Computed values

According to GGA-PBEsol, NaIn2GaBr4 in P2/m (remark: doubtful) has a one-third of the trace of the high-frequency dielectric tensor of 6.046 and an isotropically averaged refractive index n(λ → ∞) of 2.459.

At the PBEsol+DMFT level, La4Ti2MgZnN2 in I4/mmm shows a largest local d moment surviving at long times in the paramagnet of 0.683 Bohr magnetons, a largest unscreened (instantaneous) d-shell local moment of 1.582 Bohr magnetons and a quasiparticle mass enhancement of 1.673.

According to r2SCAN meta-GGA, BaSrAgZn in R3m has a density of states N(E) averaged over approximately E_F ± 0.2 eV of 0.833 states/eV per atom, a polarization-averaged intraband plasma energy of 3.637 eV, an in-plane Drude plasma frequency of 3.803 eV, an intraband plasma energy for polarisation parallel to the c axis of 3.279 eV, a product of resistivity and electron mean free path, averaged over directions of 18.95 10⁻¹⁶ Ω m² and a ρλ figure of merit for basal-plane transport of 17.21 10⁻¹⁶ Ω m².

According to DFT-LDA, IrCu2Al4 in Cmmm (remark: without LO-TO splitting) has an ω_max(Γ) of 399 cm-1.

According to r2SCAN meta-GGA, Cu2Rh3Al5 in P4/mmm has a formation enthalpy of -0.8 eV per atom.

According to r2SCAN+SOC, Cd3ZnSe3Te in Pm has a theoretical electronic band gap of 1.0 eV.

According to r2SCAN meta-GGA, WTiZrSnS8 in P-1 (remark: doubtful: the cell and its end members may not have kept one structure) has an energy relative to the composition-weighted average of WTiSn2S8 and WTiZr2S8 in their C2/m forms of -0.973 meV/atom.

At the optPBE-vdW level, TiMoS3Se in P3m1 shows a theoretical electronic band gap of 0.0 eV.

At the r2SCAN meta-GGA level, Ca2SnO4 in Pbam ((001) biaxial strain, ε = +1.5%) shows a volume of 13 Å³ per atom. Experimentally, unstrained Ca2SnO4 (Pbam) has a volume of 13.02 Å³/atom (diffraction).

At the r2SCAN meta-GGA level, SnSi3 in R-3m shows a density ρ of 3.580 g/cc, an average nearest-neighbor distance of 2.416 Å, a unit cell dimension a of 4.045 Å, a c-axis lattice parameter of 39.85 Å and an avg. NN distance at the Sn site (4 neighbors) of 2.549 Å.

According to HSE06 hybrid DFT, LiBa2AgAs2 in P-6m2 has a formation enthalpy of -1.0 eV per atom.

According to SOGGA, AlB2P3 in P3m1 has a volume of 14 Å³ per atom.

According to PET-MAD-S 1.6 (machine-learned potential), TaNbAl4 in F-43m has a formation enthalpy of -0.3 eV per atom.

According to r2SCAN meta-GGA, MgCdSi2SbP3 in P1 has an ε_s of 12.

According to GGA-PBEsol, SnTiGe2Te2 in P4mm (remark: without LO-TO splitting) has an ω_max(Γ) of 215 cm-1.

According to GGA-PBEsol, GeSi5 in P3m1 (under 1.5 GPa) (remark: doubtful: two programs disagree under PBEsol) has a lattice thermal conductivity parallel to c (300 K) of 46.91 W m⁻¹ K⁻¹.

At the M11 level, AlBP2 in Pmn21 (+0.8% uniaxial strain along [001]) shows a theoretical electronic band gap of 5.5 eV.

According to BEEF-vdW, Mg2C3 in Pnnm (-1.2% biaxial strain in the (001) plane) has a volume of 13 Å³ per atom.

At the r2SCAN meta-GGA level, Sr6AsN in C2/m (-3% uniaxial strain parallel to [100]) shows a density of states N(E) averaged over approximately E_F ± 0.2 eV of 0.757 states/eV per atom, an E_strain of 3.683 meV/atom and a uniaxial normal stress (compression negative) of -0.858 GPa.

According to GW (G0W0@r2SCAN), SrInS2Cl in C2/m has a theoretical smallest direct gap of 3.408 eV.

At the optPBE-vdW level, NbCd3 in Pm-3m shows a volume of 20 Å³ per atom. Measurements on NbCd3 (Pm-3m) find a volume of 18.72 Å³/atom (diffraction).

According to GGA-PBEsol, Fr2K2BrCl3 in Pm has a G_Hill of 7.22 GPa, an isotropic Young's modulus in the Voigt–Reuss–Hill (VRH) scheme of 18.65 GPa, a frequency of the highest optical mode at Γ in the computed cell of 134.2 cm-1, an energy relative to the composition-weighted average of FrKCl2 and FrKBr2 in their R-3m forms of 3.257 meV/atom, a ν_VRH of 0.291 and a v_L (polycrystal) of 2.510 km/s.

At the PET-MAD-S 1.6 (machine-learned potential) level, WRhCu2 in P4/mmm shows an incompressibility of 194 GPa.

According to PET-OMAD-S (machine-learned potential), MgZrIrAl in F-43m has a G_Hill of 47.40 GPa, an isotropic Young's modulus in the Voigt–Reuss–Hill (VRH) scheme of 127.7 GPa, a C11 of 166.5 GPa, a C12 of 125.1 GPa, a C44 of 81.76 GPa and a ν_VRH of 0.347.

At the PET-OMAD-S (machine-learned potential) level, Ge7Si9 in R3m shows a volume of 21 Å³ per atom.

At the SG4 level, L12 Pd3Sn (+1.5% equibiaxial strain in (111), other strain components zero) (remark: without LO-TO splitting) shows an ω_max(Γ) of 196 cm-1.

At the PET-OMat-S (machine-learned potential) level, YAlGe in P-62m shows a volume of 21 Å³ per atom. Experiment gives YAlGe (Cmcm) a volume of 20.31 Å³/atom (diffraction).

At the WC level, CaLa2Te3 in P-3m1 (shear strain of +5.4% between the [0001] and [1-100] directions) shows a density of states N(E) averaged over approximately E_F ± 0.2 eV of 0.498 states/eV per atom.

At the r2SCAN meta-GGA level, TaZnGaGe in I-4m2 shows a volume of 16 Å³ per atom.

According to SCAN, Ti4In3 in P6/mmm has a volume of 19 Å³ per atom.

According to r2SCAN meta-GGA, Cr6PdPtN2 in Fm-3m (+6.75% shear strain between [001] and [110]) (remark: doubtful: two programs disagree under PBEsol) has a density of states N(E) averaged over approximately E_F ± 0.2 eV of 0.585 states/eV per atom, a maximum site-projected spin moment of 2.287 Bohr magnetons and an E_strain of -217.8 meV/atom.

According to HSE06 hybrid DFT, LiRhF4 in Cmmm (uniaxial ε_[010] = +2.4%, ε_⊥ = 0) has a theoretical electronic band gap of 3.7 eV.